Calculated properties

GGA-PBEsol predicts that Ca₂HgNSb (space group P4/mmm, No. 123) has a density of states within about 0.2 eV of the Fermi level of 0.279 states/eV per atom.
PBEsol+D3(BJ) predicts that Sr₃ZnGe₃Si₂ (space group P-62m, No. 189) has a density of states within about 0.2 eV of the Fermi level of 0.375 states/eV per atom.
HSE gives TaSi₄C₅ (space group P3m1, No. 156) a density of states within about 0.2 eV of the Fermi level of 0.194 states/eV per atom.
GGA-PBEsol gives CuAg₄Sn (space group C2/m, No. 12) a density of states within about 0.2 eV of the Fermi level of 0.269 states/eV per atom, a shear modulus (Hill average) of 19.99 GPa, a Young's modulus (Hill average) of 56.53 GPa, a Poisson's ratio (Hill average) of 0.414, a longitudinal speed of sound in a polycrystal of 3.669 km/s and a transverse speed of sound in a polycrystal of 1.406 km/s.
HSE gives RhPt₂Mg₃ (space group P4/mmm, No. 123) a density of states within about 0.2 eV of the Fermi level of 0.173 states/eV per atom.
revTPSS gives PtNiSe₄ (space group C2/m, No. 12) a density of states within about 0.2 eV of the Fermi level of 0.400 states/eV per atom.
HSE gives La₄Sc (space group R-3m, No. 166) a density of states within about 0.2 eV of the Fermi level of 1.120 states/eV per atom.
Measurements on Co2B (tetragonal I4/mcm) find an ordered moment of 0.76 μB (for Co, magnetization). WC predicts that Co₂B (dicobalt boride) (space group C2/m, No. 12) has a density of states within about 0.2 eV of the Fermi level of 1.119 states/eV per atom, a spin polarisation near the Fermi level of -58.14 % and a largest spin moment on one atom of 1.056 μB.
GGA-PBEsol predicts that Lu₄SnN₂S (space group P-6m2, No. 187) has a density of states within about 0.2 eV of the Fermi level of 0.279 states/eV per atom, a shear modulus (Hill average) of 84.97 GPa, a Young's modulus (Hill average) of 207.4 GPa, an elastic constant C11 of 230.1 GPa, an elastic constant C12 of 64.43 GPa and an elastic constant C13 of 70.58 GPa.
BEEF-vdW gives TiAgCu (space group I4mm, No. 107) a density of states within about 0.2 eV of the Fermi level of 0.574 states/eV per atom, a mean Fermi velocity of 2.790 10⁵ m/s, a spin polarisation near the Fermi level of 18.40 % and a largest spin moment on one atom of 0.402 μB.
mBEEF predicts that B₅N₃Sb₂ (space group Imm2, No. 44) has a density of states within about 0.2 eV of the Fermi level of 0.136 states/eV per atom.
HSE gives IrB (iridium monoboride) (space group I4₁md, No. 109) a density of states within about 0.2 eV of the Fermi level of 0.238 states/eV per atom and a mean Fermi velocity of 4.439 10⁵ m/s.
HSE predicts that ScHfNi (space group P4/nmm, No. 129) has a density of states within about 0.2 eV of the Fermi level of 0.699 states/eV per atom.
r²SCAN gives Ta₂Si (ditantalum silicide) (space group I4/mcm, No. 140) (-2.4% biaxial strain parallel to (110)) a density of states within about 0.2 eV of the Fermi level of 0.478 states/eV per atom, an energy relative to the unstrained cell of 27.26 meV/atom and a mean in-plane stress, positive in tension of -11.86 GPa.
r²SCAN predicts that PbGe₄C (space group I-4m2, No. 119) (P = 3 GPa) has a density of states within about 0.2 eV of the Fermi level of 0.249 states/eV per atom.
r²SCAN gives NbWAlCu (space group Pmm2, No. 25) (cell parameters taken from NbWIrCu) a density of states within about 0.2 eV of the Fermi level of 0.609 states/eV per atom, a mean Fermi velocity of 3.338 10⁵ m/s, a Drude plasma energy (mean over directions) of 4.167 eV and a resistivity times mean free path, ρλ (mean over directions) of 12.54 10⁻¹⁶ Ω m².